Calculated properties

* Zn2GeS4 (I-42m, #121): r²SCAN B_0 48 GPa
* Hf3Al3C (Fd-3m, #227): r²SCAN B_0 144 GPa
* vanadium difluoride (Pnma, #62): r2SCAN+U B_0 39 GPa
* Ta3Sn (Pm-3n): PBEsol B_0 193 GPa
* BaSn2(OH)6 (R-3, #148): r²SCAN B_0 15 GPa
* D024 ZrPt3 (P63/mmc, #194): r2SCAN+rVV10 B_0 251 GPa
* indium(II) telluride (Pm-3m, #221): r2SCAN+rVV10 B_0 46 GPa; vs experiment: bulk modulus 90.2 GPa (8-coordinate, high-pressure phase)
* KBa4Be4Nb2O6(BO3)4ICl2 (P42nm): r²SCAN B_0 62 GPa
* K2CuAl3Te6 (C2/c, #15): r²SCAN B_0 26 GPa
* bismuth telluride iodide (R-3m, #166): r2SCAN+rVV10 B_0 20 GPa; vs experiment: BiTeI (P3m1): bulk modulus 20.5 GPa (third-order Birch-Murnaghan fit)
* LuW3C (P4/mmm, #123): r²SCAN B_0 245 GPa
* Nd3ON2 (P-3m1): r²SCAN B_0 99 GPa
* NdAsSe (P21/m): r2SCAN+rVV10 B_0 71 GPa
* NbTcSi (P-62m, #189): r²SCAN B_0 243 GPa
* YAl2N3 (Cmc21): r²SCAN B_0 176 GPa
* ZnGa3GeP5 (C2221, #20): r²SCAN B_0 86 GPa
* Ge2Bi2Po3Te2 (P-3m1, #164): r2SCAN+D4 B_0 32 GPa
* BaCaSi4 (I-4m2): r²SCAN B_0 57 GPa
* Co5Pt4 (I4/mmm, #139): r²SCAN B_0 227 GPa
* WRuB4 (Pmma, #51): r²SCAN B_0 318 GPa
* Hf6O (R-3, #148): r²SCAN B_0 135 GPa
* antiperovskite Sr3SbN (Pm-3m): r2SCAN+rVV10 B_0 52 GPa
* TaNbMo2C2N2 (P3m1): r²SCAN B_0 349 GPa
* Ca4Cu5O10 (Cmme, #67): r2SCAN+U B_0 115 GPa
* thulium sesquitelluride (Fddd, #70): r2SCAN+rVV10 B_0 38 GPa
* TiNb2C3 (P-3m1): r²SCAN B_0 294 GPa
* Sr3NbO5 (P4/mmm, #123): r2SCAN+rVV10 B_0 130 GPa
* CaThTa2O8 (C2, #5): PBEsol B_0 142 GPa
* ReOs3Si4 (R3, #146): r²SCAN B_0 235 GPa
* Ga7AsN6 (R3, #146): r²SCAN B_0 165 GPa
* Nb5SeS4 (P-6m2): PBEsol B_0 192 GPa
* Fe5RuBe4Si6 (I4/mmm): r²SCAN B_0 232 GPa